When In5C3N (space group P63mc) is calculated with PBEsol, the elastic stiffness coefficient c44 is 49.98 GPa, the polycrystalline Poisson's ratio ν (Hill average) is 0.296, the vL (polycrystal) is 5.101 km/s, the S-wave velocity of the polycrystalline material is 2.747 km/s and the ΘD (elastic) is 358.5 K.

When AuBaSeF (space group P4/nmm, no. 129) is calculated with PBEsol (remark: without LO-TO splitting), the highest optical phonon frequency at Γ is 254 cm^-1.

We ran PBEsol on Pd3Co (space group Pmmn, no. 59) (FM configuration) and found that its computed energy band gap is 0.0 eV.

We ran PBEsol on In3Pu (space group Pm-3m, no. 221) (remark: not the ground state) and found that its volume is 24 Å3/atom.

When SnCoHf (space group P-62m, no. 189) is calculated with PET-OMat-S (machine-learned potential), the volume is 17 Å3/atom.

When HgGeS (space group Pmn21, no. 31) is calculated with r2SCAN, the formation energy is -0.2 eV/atom.

We ran PBEsol on Mo2Mn5 (space group I4/mmm, no. 139) (remark: doubtful) and found that its formation energy is 0.1 eV/atom.

In experiments on C6H10N2O4 (Ibam) at ambient pressure, the volume is 8.17 Å³/atom (293 K, diffraction). When C6H10N2O4 (space group Ibam, no. 72) (at 4.5 GPa) is calculated with r2SCAN+D4, the volume is 7 Å3/atom.

We ran PBEsol on BaCd3O4 (space group Cmmm, no. 65) and found that its mean density of states in a window of roughly ±0.2 eV centred on EF is 0.147 states/eV per atom.

We ran SevenNet-l3i5 (machine-learned potential) on Ir5Au (space group Cmmm) and found that its volume is 15 Å3/atom.

When CH3N3O2Se (space group P-1, no. 2) (using the CH3N3O2S cell parameters) is calculated with r2SCAN+D3(BJ)-ATM (remark: doubtful), the harmonic mean of the directional hole effective masses is 3.595 m0.

When InAt (space group Fm-3m, no. 225) is calculated with r2SCAN, the volume is 44 Å3/atom.

When Ir10NbZr (space group C2/m, no. 12) is calculated with PBEsol, the volume is 15 Å3/atom.

When montroydite (mercury oxide) (space group Pnma, no. 62) is calculated with LDA, the average electron effective mass is 0.99 m0.

When cubic VPbO3 (space group Pm-3m, no. 221) (using the BaVO3 cell parameters) is calculated with LDA (VWN), the net spin moment is 0.1 Bohr magnetons per atom.

We ran MEAM (force field) on CuCo (space group R-3m, no. 166) and found that its volume is 12 Å3/atom.